Computed values

When InN (P63mc) is measured, the formation enthalpy is -4.2 kcal/mol (298 K). r²SCANh predicts that indium(III) nitride (F-43m) has a formation energy of -0.08 eV per atom.

DFT (r2SCAN) predicts that the (112) face of intermetallic Y3In5 (Cmcm) has a surface formation energy of 0.99 J/m^2.

the study of a defect in DD-RSH-CAM (with r²SCAN's lattice and size correction) predicts that the fluorine interstitial (F_i) in copper molybdenum oxide (Cu2MoO4) (Fddd) has an acceptor charge transition level (CTL) of the defect above EV in DD-RSH-CAM of 2.27 eV and a distance of the deepest charge transition level from the closer band edge, calculated with DD-RSH-CAM of 1.65 eV.

r²SCAN+U predicts that CaNiP2O7 (P-1) has a formation energy of -2.60 eV per atom.

DFT (r2SCAN) predicts that BaSrGaTaO6 (F-43m) has a compression modulus of 178 GPa.

DFT (r2SCAN) predicts that PrZnSbO (P4/nmm) has a formation energy of -1.83 eV per atom.

DFT (r2SCAN) gives intermetallic LaCu3 (Pnma) a V/N of 17.5 Å^3/atom.

an optimally tuned hybrid (PBE-based) gives TlAg7B24O40 (P1) a tuned SR EXX fraction of 43.5 % and a Wannier spread Ω of the orbital used for tuning of 0.71 Å².

Measurements on LiPd (Pm-3m) find a volume of 13.31 Å³/atom (diffraction). DFT (r2SCAN) gives CsCl-type LiPd a V/N of 13.0 Å^3/atom.

DD-r²SCANH gives monazite-type calcium sulphate a calculated Eg of 10.52 eV.

r²SCAN+rVV10 gives barium cadmium telluride (Ba2CdTe3) (Pnma) an elongation of the equilibrium crystal shape of 1.06, a flatness of the Wulff construction of 1.09, a percentage area of the main crystallographic form in the equilibrium habit of 30 %, a surface energy weighted by Wulff facet area fractions of 0.47 J/m^2, a formation energy at a particle size of 5 nm of -1.445 eV per atom and a sphericity of the equilibrium crystal shape of 0.92.

DFT (r2SCAN) gives scandium bismuth selenide (Sc2BiSe) (R-3m) a magnetic moment per atom of 0.00 μB/atom.